Simulation summary

B2CS in R3m, pressure: 3 GPa; DFT (PBEsol); hole eff. mass (directional harmonic avg.): 0.386 m_0
In2Ga3AlSb6 in Pmm2, biaxial ε_∥ = +1.2%, (100) plane; DFT (PBEsol); V/N: 31.1 Å³/atom
CoPtSi2 in P4mm; DFT (PBEsol); volumetric mass density: 10.14 g/cc; nearest-neighbor distance averaged over all atoms: 2.338 angstrom; unit-cell parameter a: 3.198 angstrom; cell parameter along the c axis: 4.965 angstrom; mean Pt-site bond distance (CN = 6): 2.468 angstrom
scheelite-type AgTcO4 in I41/a, +3% uniaxial strain along [001], other dimensions held; DFT (PBEsol); effective mass of electrons: 1.03 m_0
magnesium bromide, sheet; HSE06@PBE; calculated minimum direct band gap: 6.066 eV
BST50 in P4mm; optB88-vdW; V/N: 12.8 Å³/atom
C15 NaPt2 in Fd-3m; PET-OMAD-S (machine-learned potential); incompressibility: 138 GPa
Sb2Se2Te, sheet, +1.5% biaxial strain in its plane; r2SCAN meta-GGA (remark: doubtful); electron affinity: 4.89 eV
MoPt5 in Cm, biaxial ε_∥ = +2%, (001) plane; DFT-LDA; unit-cell parameter a: 10.46 angstrom; b-axis length: 2.807 angstrom; cell parameter along the c axis: 6.345 angstrom; volumetric mass density: 19.84 g/cc; nearest-neighbor distance averaged over all atoms: 2.676 angstrom; minimum first-shell coordination distance d_min of Mo: 2.642 angstrom
PbGe in P6_3/mmc, pressure: 4.5 GPa; PET-OMAD-S (machine-learned potential); V/N: 24.2 Å³/atom
Li2TaNbO6 in C2; HSEsol; calculated E_g: 5.25 eV
CrFe4 in C2/m, ε_[001] = +3.6%, uniaxial; DFT (PBEsol) (remark: doubtful); maximum first-shell bond length around chromium: 2.506 angstrom; mean transverse strain ε_trans: -0.853 %
Ir3Co5 in Fmm2, -3.6% biaxial strain in the (100) plane; DFT (PBEsol); density of states within about 0.2 eV of the Fermi energy: 1.139 states/eV per atom; spin polarization near the Fermi level: -3.46 %; max. atomic spin moment m_s: 1.437 μ_B; mean biaxial stress (tension positive): -20.46 GPa
SiC in P3m1; PBE0; calculated E_g: 3.43 eV; vs measured: SiC (4H, P63mc): band gap 3.26 eV (300 K)
CaF2 in Fm-3m; HSE06 hybrid DFT; calculated E_g: 9.40 eV; vs measured: band gap 11.92 eV
barium zinc fluoride in Cmc2_1; AM05; effective mass of electrons: 0.52 m_0
Cs2Co2Zn4O7 in P4_2/mnm; PBE+U; enthalpy of formation: -1.51 eV atom⁻¹
zinc-blende gallium(III) nitride in F-43m, biaxial ε_∥ = -1.2%, (110) plane; DFT-LDA; calculated minimum direct band gap: 1.832 eV; vs measured: unstrained GaN (β, F-43m): band gap 3.23 eV (300 K, direct)
HfZrTi2O8 in Pm, biaxial ε_∥ = -0.8%, (001) plane; PBE+U; calculated minimum direct band gap: 3.699 eV
ordered Hg0.5Zn0.5S in P3m1; PET-OMat-S+D3(BJ) (machine-learned potential); lowest optical phonon frequency at Γ (imaginary shown as negative): 39.98 cm^-1
ordered GdSe0.5S0.5 in R-3m; DFT (PBEsol); Fermi velocity averaged over the Fermi surface: 3.028 10⁵ m/s; max. atomic spin moment m_s: 6.721 μ_B
antimony(V) oxide in Cmmm; DFT (PBEsol); electronic density of states at the Fermi level N(E_F): 0.092 states/eV per atom
fluorite-type cobalt disilicide in Fm-3m, (110) biaxial strain, ε_∥ = -2.25%, ε_⊥ = 0; DFT (PBEsol) (remark: without LO-TO splitting); highest Γ-point phonon frequency: 383 cm^-1
rutile cobalt fluoride, biaxial ε_∥ = -4.5%, (001) plane; DFT (PBEsol); V/N: 10.9 Å³/atom; vs measured: unstrained CoF2 (P42/mnm): volume 11.69 Å³/atom (diffraction)
TaMo2N3 in P6_3/mmc; PBE+SOC; V/N: 10.4 Å³/atom
Ti3ScN in Pm-3m, pressure: 1.5 GPa; rVV10; density of states within about 0.2 eV of the Fermi energy: 1.136 states/eV per atom
zirconium dioxide in Ccce, at the lattice parameters of TiO2; r2SCAN meta-GGA (remark: doubtful); hole eff. mass (directional harmonic avg.): 1.084 m_0
WZ gallium(III) arsenide, biaxial ε_∥ = -1.2%, (0001) plane; DFT (PBE); strain energy E_s: 3.286 meV/atom; mean biaxial stress (tension positive): -1.894 GPa
ilmenite-type magnesium metastannate in R-3; DFT (PBEsol); effective mass of electrons: 0.29 m_0
Ti8N5 in P-4m2, -0.75% biaxial strain in the (100) plane; DFT (PBEsol); density of states within about 0.4 eV of the Fermi energy: 0.548 states/eV per atom; strain energy E_s: 1.540 meV/atom; mean biaxial stress (tension positive): -2.903 GPa
YNi2P2C in I4/mmm; DFT (PBE); density of states within about 0.2 eV of the Fermi energy: 0.509 states/eV per atom; polarization-averaged intraband plasma energy: 4.430 eV; free-carrier plasma energy in the ab plane: 4.596 eV; Drude plasma energy ħω_p along the c axis: 4.079 eV; ρ_0λ averaged over transport directions: 11.77 10⁻¹⁶ Ω m²; resistivity–mean free path product in the basal plane: 11.53 10⁻¹⁶ Ω m²
Tl3ScF6 in Fm-3m; DFT (PBE); V/N: 20.5 Å³/atom